With GGA-PBE, we obtain for NaCl-type yttrium monosulfide (under 0.5 GPa pressure) an atomic volume of 21.0 Å^3/atom. Measurements on YS (Fm-3m) at ambient pressure find a volume of 20.65 Å³/atom (diffraction). Calculations on Li2RhIn (F-43m) with PET-OMAD-S (machine-learned potential) yield an atomic volume of 15.1 Å^3/atom. With GGA-PBEsol, we obtain for B1 lead telluride an atomic volume of 33.3 Å^3/atom. When PbTe (Fm-3m) is measured, the volume is 33.60 Å³/atom (diffraction). With GGA-PBE, we obtain for W2NbC3 (P-6m2) an atomic volume of 10.9 Å^3/atom. With PET-OMAD-S (machine-learned potential), we obtain for beta-cristobalite silica (I-42d) (-1.5% equibiaxial strain in (110)) an atomic volume of 14.8 Å^3/atom. Measurements on unstrained SiO2 (P3221) find a volume of 13.03 Å³/atom (diffraction). Calculations on fcc vanadium dihydride (-0.5% equibiaxial strain in (001)) with r²SCAN yield an atomic volume of 6.1 Å^3/atom. As measured, unstrained VH2 (Fm-3m) has a volume of 6.49 Å³/atom (diffraction). Calculations on InBPSb (P3m1) with PET-OMAD-S (machine-learned potential) yield an atomic volume of 21.4 Å^3/atom. With MEAM (force field), we obtain for wurtzite silicon carbide (initialized in the wurtzite phase) an atomic volume of 10.3 Å^3/atom. In experiments on it, the volume is 10.34 Å³/atom (diffraction). Calculations on aluminum arsenide with r²SCAN yield an atomic volume of 22.9 Å^3/atom. Experiment gives it a volume of 22.67 Å³/atom (diffraction). With r²SCAN, we obtain for Ga2InP3 (P3m1) an atomic volume of 22.2 Å^3/atom. Calculations on CaZn2Sb2 (P-3m1) with r²SCAN yield an atomic volume of 25.6 Å^3/atom. Experiment gives it a volume of 25.50 Å³/atom (diffraction). With GFN1-xTB (tight binding), we obtain for palladium (under 6 GPa pressure) an atomic volume of 15.3 Å^3/atom. In experiments on Pd (Fm-3m) at ambient pressure, the volume is 14.75 Å³/atom (diffraction). Calculations on β-PbO2 (P42/mnm) (at 3 GPa) with WC yield an atomic volume of 14.4 Å^3/atom. Experimentally, PbO2 (P42/mnm) at ambient pressure has a volume of 13.87 Å³/atom (diffraction). With RPBE, we obtain for VWCP (R3m) an atomic volume of 12.4 Å^3/atom. With GGA-PBEsol, we obtain for LaPb3 (Pm-3m) (under 8 GPa pressure) an atomic volume of 26.0 Å^3/atom. As measured, LaPb3 (Pm-3m) at ambient pressure has a volume of 30.16 Å³/atom (diffraction). Calculations on zinc-blende GaAs (F-43m) with GFN1-xTB (tight binding) yield an atomic volume of 24.1 Å^3/atom. As measured, it has a volume of 22.59 Å³/atom (diffraction). Calculations on Ti2WRu3 (P4/mmm) with PET-OMat-S (machine-learned potential) yield an atomic volume of 14.7 Å^3/atom. Calculations on iridium oxide (P42/mnm) (-0.75% equibiaxial strain in (100)) with MACE-MPA-0 (machine-learned potential) yield an atomic volume of 11.1 Å^3/atom. Experimentally, unstrained IrO2 (P42/mnm) has a volume of 10.68 Å³/atom (diffraction). Calculations on ordered Hf0.25Ti0.75B2 (P6/mmm) with LDA yield an atomic volume of 8.6 Å^3/atom. With r²SCAN, we obtain for NbW3 (P4/mmm) an atomic volume of 16.3 Å^3/atom. Calculations on MgO (Fm-3m) with r2SCAN+rVV10 yield an atomic volume of 9.2 Å^3/atom. Experiment gives it a volume of 9.35 Å³/atom (300 K, diffraction). With PET-OMat-S (machine-learned potential), we obtain for wurtzite magnesium selenide (P63mc) (under 1.5 GPa pressure) an atomic volume of 26.1 Å^3/atom. With PET-OMat-S (machine-learned potential), we obtain for Li2CuSb (F-43m) (-2% uniaxial strain parallel to [111]) an atomic volume of 15.7 Å^3/atom. Calculations on CSi3 (P3m1) with GGA-PBE yield an atomic volume of 14.9 Å^3/atom. With LDA, we obtain for Ba3PbSe4 (Pm-3m) an atomic volume of 32.7 Å^3/atom. Calculations on BaGaSiH (P3m1) with LDA yield an atomic volume of 19.4 Å^3/atom. In the lab, BaGaSiH (P3m1) shows a volume of 21.11 Å³/atom (diffraction). With PET-OMAD-S (machine-learned potential), we obtain for cubic Laves phase YIr2 an atomic volume of 17.5 Å^3/atom. Experiment gives it a volume of 17.75 Å³/atom (diffraction). Calculations on In (I4/mmm) (+1% uniaxial strain along [100]) with r²SCAN yield an atomic volume of 26.3 Å^3/atom. As measured, unstrained In (I4/mmm) has a volume of 25.49 Å³/atom (diffraction). Calculations on Al2PSb (P-4m2) with GGA-PBEsol yield an atomic volume of 24.6 Å^3/atom. Calculations on defect chalcopyrite HgAl2Te4 with PET-OMAD-S (machine-learned potential) yield an atomic volume of 31.6 Å^3/atom. With GGA-PBEsol, we obtain for blue gold (AuIn2) (+2% uniaxial strain parallel to [110]) an atomic volume of 23.4 Å^3/atom. In the lab, unstrained AuIn2 (Fm-3m) shows a volume of 22.91 Å³/atom (diffraction). With MACE-MPA-0 (machine-learned potential), we obtain for Ta2TiC3 (I4/mmm) an atomic volume of 10.8 Å^3/atom.